Simulation summary

RuCoGa2 (space group Fm-3m); PBEsol+DMFT; calculated Eg 0.00 eV
CaMgGe (space group Pnma, orthorhombic); r2SCAN+rVV10; calculated Eg 0.17 eV
VTe3 (space group P21/m, monoclinic); HSE06+D3(BJ); calculated Eg 0.00 eV
La5P4As, (001)-oriented slab, about 11 Å thick ({110} on the underlying cubic axes); HSE06; calculated Eg 0.00 eV
Hf2NbAg (space group P4/mmm, tetragonal); PBEsol; calculated Eg 0.00 eV
NbPtCu (space group P-6m2), (11-20) surface, 8.6 Å film; HSE06; calculated Eg 0.00 eV
Ni6Pd2Sn3Sb (space group Pmm2, orthorhombic); HSE06; calculated Eg 0.00 eV
In2AlGaSe4 (space group Pm); PBEsol; calculated Eg 0.71 eV
BiInF6 (space group R-3, rhombohedral); HSE06; calculated Eg 5.58 eV
MnFe3Co, (010)-oriented slab, about 8 Å thick (on the ordered crystal's own axes), with Pt for the outermost Mn; HSE06; calculated Eg 0.00 eV
TaNbCrFe (space group P4mm, tetragonal), (1 1 0) face, 8.6 Å film; HSE06; calculated Eg 0.00 eV
Hf3Ti5C2N4 (space group P1, triclinic); HSE06; calculated Eg 0.00 eV
CaY2Au3 (space group P4/mmm, tetragonal), (1 0 1) face, 10.1 Å film; HSE12s+SOC; calculated Eg 0.00 eV
Ba2MgS2I2 (space group I4/mmm, tetragonal); HISS; calculated Eg 3.69 eV
FeCo2Al3 (space group P4/mmm, tetragonal), (1 1 0) face, 6.0 Å film; HSE06; calculated Eg 0.00 eV
SbVO4 (space group I41/a, tetragonal); r2SCAN+rVV10; calculated Eg 1.29 eV
Li2TlCl3 (space group Immm, orthorhombic), (0 1 0) face, 7.7 Å film; HISS; calculated Eg 4.65 eV
SrMgPdGe2 (space group I-4m2, tetragonal), (1 0 0) face, 8.6 Å film; HSE12s; calculated Eg 0.00 eV
TaCoNiAl (space group F-43m), (110) surface, 8.3 Å film; r2SCAN; calculated Eg 0.00 eV
AgGaP2Se4S2 (space group C2); r2SCAN; calculated Eg 1.06 eV
PdAg4Zn5 (space group P4/mmm, tetragonal); mBEEF; calculated Eg 0.00 eV
Cs2Pt2NiSe4 (space group Fmmm, orthorhombic); HSE12s; calculated Eg 2.12 eV
La2YO3 (space group P-3m1, trigonal); BEEF-vdW; calculated Eg 0.00 eV
InSbTe3 (space group P2/m, monoclinic); HSE06; calculated Eg 0.00 eV
ZrCrAlC (space group P-6m2, hexagonal); BEEF-vdW; calculated Eg 0.00 eV
SrZnSn2 (space group P21/m, monoclinic), (0 1 0) face, 13.5 Å film; HISS; calculated Eg 0.00 eV
W2Si (space group Fddd, orthorhombic), (0 1 0) face, 8.4 Å film; HISS; calculated Eg 0.00 eV
In3GaP4 (space group I-42m, tetragonal), (1 0 0) face, 14.4 Å film; HSE06; calculated Eg 1.86 eV [expt.: In0.75Ga0.25P (P63mc): band gap 1.6 eV (nanostructure, 10 K, photoluminescence assigned to band-to-band emission)]
CoCu4Al5 (space group C2/m, monoclinic), (1 0 0) face, 5.0 Å film; HSE06; calculated Eg 0.00 eV
TaFePt2 (space group I4/mmm, tetragonal), (1 0 0) face, 5.7 Å film; HISS; calculated Eg 0.00 eV
HfTi2GeO8 (space group Immm, orthorhombic); HSE06; calculated Eg 3.52 eV
YGe (space group I41/amd, tetragonal), (0 0 1) face, 10.6 Å film; r2SCAN; calculated Eg 0.00 eV [expt.: bulk YGe (Cmcm): band gap 0 eV (metallic, no gap)]